DFT results

## ZnPbSbAs (space group Cc, No. 9)
r2SCAN+rVV10 results
crystallographic density D<sub>x</sub>: 6.67 g/cc
decomposition energy (negative if stable): 97 meV/atom
cohesive energy per atom: 2.69 eV/atom
density of states at the Fermi level: 0.05 per eV per atom

## Sc2TiN3 (space group P-3m1)
DFT (r2SCAN) results
mean atomic volume: 11 Å³/atom

## Ge4Se9 (space group Pca21), Y on Ge's site
the study of a defect (r2SCAN+rVV10, against HSE06's band edges) results
defect formation enthalpy at mid-gap E<sub>F</sub> under the growth conditions most favourable to the defect: 1.47 eV

## SrLa<sub>2</sub>Se<sub>4</sub> (space group I-42d, No. 122)
r2SCAN+rVV10 results
crystallographic density D<sub>x</sub>: 5.97 g/cc
decomposition energy (negative if stable): -17 meV/atom
cohesive energy per atom: 5.41 eV/atom

## Al<sub>16</sub>SbAs<sub>15</sub>S<sub>48</sub> (space group Cm, No. 8)
hybrid DFT (HSE06) results
computed band gap: 1.9 eV

## spinel Y2CdSe4 (space group Fd-3m)
hybrid DFT (HSE06) results
computed direct gap E<sub>g</sub>^dir: 1.49 eV
bandgap calculated with spin–orbit coupling (SOC): 1.34 eV

## Zr2PbN (space group P63/mmc), (10-12) surface
DFT (r2SCAN) results
work function φ: 3.5 eV

## Fe2Co21B6 (space group Fm-3m)
DFT (r2SCAN) results
enthalpy of formation: -0.1 eV/atom

## (100) Na<sub>2</sub>Mo<sub>3</sub>Te<sub>3</sub>O<sub>16</sub> surface (space group C2, No. 5), atoms: as cut, against: water
r2SCAN+rVV10 results
VBM depth below vacuum (semi-local functional): 7.53 eV
semilocal EA: 4.86 eV

## AgZnInSe<sub>3</sub> (space group C222<sub>1</sub>, No. 20), carriers: both
HSE06 with spin-orbit coupling where it matters, at 300 K results
n-type DOS effective mass m<sub>d</sub>* at the HSE06 level: 0.11 mₑ
m*<sub>DOS</sub>,h (HSE06): 0.61 mₑ

## ordered CuAlTe<sub>1.5</sub>Se<sub>0.5</sub> (space group C2, No. 5)
r2SCAN+rVV10 results
crystallographic density D<sub>x</sub>: 5.23 g/cc
decomposition energy (negative if stable): 13 meV/atom
cohesive energy per atom: 3.72 eV/atom

## TaWN (space group P4/nmm, No. 129)
DFT (r2SCAN) results
crystallographic density D<sub>x</sub>: 16.88 g/cc
decomposition energy (negative if stable): 78 meV/atom
cohesive energy per atom: 7.73 eV/atom
density of states at the Fermi level: 0.22 per eV per atom

## Rb2Bi4Se7 (space group P21/m), (10-1) surface
DFT (r2SCAN) results
γ<sub>surf</sub>: 0.3 J/m²

## Hf<sub>27</sub>Zr<sub>26</sub>MoN<sub>54</sub> (space group P-1, No. 2)
DFT (PBEsol) results
crystallographic density D<sub>x</sub>: 10.69 g/cc
decomposition energy (negative if stable): 31 meV/atom
density of states at the Fermi level: 0.31 per eV per atom

## BeGa<sub>2</sub>S<sub>4</sub> (space group I-4, No. 82)
DFT (r2SCAN) results
electronic part of the relative permittivity at the r²SCAN level: 5.49

## ordered Ga<sub>0.5</sub>Al<sub>0.5</sub>As<sub>0.5</sub>P<sub>0.5</sub> (space group R3m, No. 160), Al-site Cr (CrAl)
r2SCAN, against HSE06's band edges results
donor depth below E<sub>c</sub>: 1.42 eV
energy of the defect's acceptor level (E<sub>VBM</sub> = 0): 1.23 eV
depth of the deepest CTL from the closest band edge: 0.86 eV

## Mg<sub>7</sub>Zn<sub>4</sub>SnO<sub>12</sub> (space group P3m1, No. 156)
a learned potential, harmonic, on a structure that the potential relaxed and DFT didn't results
MLIP-predicted lowest ω<sub>opt</sub>(Γ) (< 0 if imaginary): 101 cm-1
highest Γ-point phonon frequency without LO-TO splitting (machine-learning potential): 612 cm-1
lowest phonon frequency at cell-doubling wavevectors from a machine-learning potential (negative if imaginary): 55 cm-1
largest imaginary phonon frequency from a machine-learning potential (given as negative, 0 if none): 0 cm-1
highest phonon frequency from a machine-learned interatomic potential: 662 cm-1
average phonon frequency from a machine-learning interatomic potential: 319 cm-1

## Lu<sub>2</sub>Si<sub>2</sub>O<sub>7</sub> (space group C2/m, No. 12)
hybrid DFT (HSE06) results
computed band gap: 6.5 eV
experiment: optical gap 7.15 eV (10 K, exciton peak in synchrotron VUV luminescence excitation)

## Zr4NbC4 (space group I4/m), (310) surface
DFT (PBEsol) results
γ<sub>surf</sub>: 2.0 J/m²

## Cs2Hg3Se4 (space group Ibam)
r2SCAN+rVV10 results
energy cost of the most favourable interchange of two atoms of different species: 1.53 eV

## CuCdAlS3 (space group Cm), neutral Cu vacancy, Cu-rich
DFT (r2SCAN) results
defect formation energy: 0.5 eV

## cation-ordered rock-salt Li<sub>3</sub>NbO<sub>4</sub>
TASK results
excess of the minimum direct energy gap over E<sub>g</sub> (DFT, TASK functional): 0.01 eV

## KMgSb (space group P4/nmm)
DFT (PBEsol) results
bulk modulus B<sub>0</sub>: 24 GPa

## Sc<sub>3</sub>Ni<sub>2</sub>Si<sub>3</sub> (space group Cmcm, No. 63)
DFT (PBEsol) results
shear modulus: 80 GPa
Young's modulus E: 199 GPa